We ran GGA-PBEsol on WO3 [P4/nmm] (-0.75% biaxial strain in the (001) plane) and found that its energy relative to the unstrained cell is 2.495 meV/atom and its mean in-plane stress, positive in tension is -3.491 GPa.
When h-scandium mononitride [P6<sub>3</sub>/mmc, no. 194] is calculated with GGA-PBEsol (remark: without LO-TO splitting), the highest zone-center phonon frequency is 502 cm⁻¹. When ScN (Fm-3m) is measured, the highest zone-centre phonon is 340.7 cm⁻¹ (film, spectroscopic ellipsometry).
When BaTi<sub>2</sub>HfO<sub>6</sub> [P4/mmm, no. 123] is calculated with GGA-PBEsol, the density is 7.244 g/cm³, the mean distance to the nearest neighbour is 2.063 Å, the lattice constant a is 3.900 Å, the lattice constant c is 7.648 Å and the mean distance from the Ti site to its 6 nearest neighbours is 1.945 Å.
When SnCO<sub>4</sub> [Cc, no. 9] is calculated with GGA-PBE (remark: without LO-TO splitting), the highest zone-center phonon frequency is 1160 cm⁻¹.
When bismuth trichloride (BiCl<sub>3</sub>) [Pm-3m, no. 221] is calculated with GGA-PBEsol, the volume is 38.7 Å³ per atom. In the lab, BiCl3 (Pna21) shows a volume of 27.58 Å³/atom (diffraction).
When Pb<sub>2</sub>TiSnO<sub>6</sub> [P4/mmm, no. 123] is calculated with GGA-PBE (remark: doubtful: it includes the strain energy of another functional's geometry), the formation energy is -1.73 eV per atom.
When cadmium metastannate (CdSnO<sub>3</sub>) [R32, no. 155] is calculated with LDA, the volume is 12.6 Å³ per atom.
We ran PET-OMat-S (machine-learned potential) on fluorite-type cobalt disilicide [Fm-3m, no. 225] (-3% (001) biaxial strain) and found that its volume is 12.6 Å³ per atom. Experimentally, unstrained CoSi2 (Fm-3m) has a volume of 12.87 Å³/atom (diffraction).
We ran GFN1-xTB (tight binding) on CoNiSi<sub>4</sub> [R-3m, no. 166] and found that its volume is 14.2 Å³ per atom.
We ran GGA-PBEsol on TaSbO5 [I4mm] and found that its mean electron effective mass is 0.93 electron masses.
We ran SevenNet-0 (machine-learned potential) on WMo [Cmme] (-0.8% biaxial strain in the (001) plane) and found that its energy relative to the unstrained cell is 1.325 meV/atom and its mean in-plane stress, positive in tension is -1.748 GPa.
We ran GGA-PBEsol on InGaPAs [P3m1] (+1% biaxial strain in the (11-20) plane, other dimensions held) and found that its energy relative to the unstrained cell is 2.278 meV/atom and its mean in-plane stress, positive in tension is 1.579 GPa.
When ordered Mg<sub>0.25</sub>Cd<sub>0.25</sub>Zn<sub>0.5</sub>O [Amm2, no. 38] is calculated with PBE0@PBE, the calculated band gap is 3.05 eV.
When NdFe2Al10 [Cmcm] is calculated with GGA-PBE, the volume is 15.9 Å³ per atom.
When KAgO [I4/mmm, no. 139] is calculated with r²SCAN (remark: doubtful), the hole mass (harmonic mean over directions) is 3.334 m_e.
When AlInGa2S6 [R3] (+1.8% shear strain between [0001] and [1-100]) is calculated with GGA-PBEsol, the energy relative to the unstrained cell is 0.439 meV/atom and the shear stress is 0.420 GPa.
We ran SevenNet-l3i5 (machine-learned potential) on YIn<sub>2</sub>AlO<sub>6</sub> [R3, no. 146] and found that its lowest optical phonon at the zone centre (negative if imaginary) is 133.7 cm⁻¹.
When InGaO<sub>3</sub> [R-3, no. 148] (-2.4% (0001) biaxial strain) is calculated with HSE06@PBE, the calculated smallest direct gap is 3.597 eV. Experimentally, unstrained InGaO3 (β-Ga2O3 type, C2/m) has a band gap of 3.3 eV (approximate).
We ran PET-OMAD-S+D3(BJ) (machine-learned potential) on theta-Al2O3 [C2/m] (+3% biaxial strain in the (001) plane) and found that its energy relative to the unstrained cell is 19.28 meV/atom and its mean in-plane stress, positive in tension is 10.88 GPa.
When zinc-blende gallium antimonide [F-43m, no. 216] is calculated with GGA-PBEsol, the Vickers hardness (empirical estimate) is 4.605 GPa, the longitudinal speed of sound in a polycrystal is 4.052 km/s, the transverse speed of sound in a polycrystal is 2.340 km/s and the elastic Debye temperature is 253.1 K. Experimentally, it has a microindentation hardness of 469 kgf/mm², a longitudinal speed of sound of 4.3 km/s, a transverse speed of sound of 2.52 km/s and a Debye temperature of 266 K.
When Cu<sub>2</sub>CdGeO<sub>4</sub> [I4mm, no. 107] is calculated with SevenNet-0 (machine-learned potential), the volume is 12.2 Å³ per atom.
We ran GW (G0W0 from PBE) on yttrium niobate (YNbO<sub>4</sub>) [P-4m2, no. 115] (3 GPa) and found that its calculated band gap is 2.86 eV. In experiments on YNbO4 (monoclinic fergusonite, C2/c) at ambient pressure, the band gap is 4.56 eV (powder, 300 K, diffuse reflectance).
When TaWMoAs<sub>3</sub> [P-6m2, no. 187] is calculated with GGA-PBEsol, the formation energy is -0.27 eV per atom.
We ran PET-OMAD-S+D3(BJ) (machine-learned potential) on Mg<sub>2</sub>CaCl<sub>6</sub> [C2/m, no. 12] and found that its volume is 22.6 Å³ per atom.